Crystal & Space group & System & measured & Method & Remark & Result \\
\hline
RuNi3Ge2Si2 & Pm & - & - & DFT (r2SCAN) & - & DOS within ~0.2 eV of E$_{F}$ 0.222 states/eV per atom \\
AlB$_{5}$N$_{5}$P & Cm, #8 & - & - & r2SCAN+D3(BJ) & doubtful: it includes the strain energy of another functional's geometry & enthalpy of formation -1.0 eV atom⁻¹ \\
K$_{5}$CuSb$_{2}$ & R$\bar{3}$m, #166 & - & - & DFT (PBEsol) & - & average electron effective mass 0.19 mₑ \\
Li$_{8}$HfO$_{6}$ & R$\bar{3}$, #148 & under 2.5 GPa pressure & - & LAK & doubtful & average electron effective mass 1.57 mₑ \\
GaAlBi2 & P-4m2 & -1% uniaxial strain along [001] & - & DFT (PBE) & doubtful; without LO-TO splitting & highest phonon wavenumber at q = 0 (without LO–TO splitting) 272 cm-1 \\
Tl$_{2}$Te$_{5}$ & I4/m, #87 & - & - & DFT (PBEsol) & - & enthalpy of formation 0.0 eV atom⁻¹ \\
orthorhombic La$_{2}$TiO$_{5}$ & - & under uniaxial strain of +2.4% in the [100] direction, other dimensions fixed & - & DFT (PBEsol) & - & elastic strain energy 4.699 meV atom⁻¹; σ (uniaxial, tension positive) 4.172 GPa \\
WTeO$_{6}$ & P2$_{1}$, #4 & - & - & PET-OMat-S (machine-learned potential) & - & bulk elastic modulus 123 GPa \\
Pt$_{4}$GeSi & C2/m, #12 & - & - & DFT (PBE) & - & average distance from the Pt site to its first coordination shell 2.920 Å \\
YSc$_{2}$N$_{3}$ & P$\bar{3}$m1, #164 & - & - & PET-OMat-S (machine-learned potential) & - & elastic tensor component C$_{44}$ 131.8 GPa \\
TeO$_{2}$ & P4$_{2}$/mnm, #136 & - & volume 14.50 Å³/atom (diffraction) & SevenNet-l3i5 (machine-learned potential) & - & volume per atom 15 Å^3/atom \\
Ruddlesden-Popper Sr$_{2}$SnO$_{4}$ & I4/mmm, #139 & (001) biaxial strain, ε = +1.5% & - & rigid-ion Morse (force field) & - & volume per atom 15 Å^3/atom \\